Task: estimate the PBE+D3(BJ) result for RbF (F-43m).
Answer: volume per atom 30.5 Å³/atom
In the lab, RbF (Fm-3m) shows a volume of 22.43 Å³/atom (diffraction).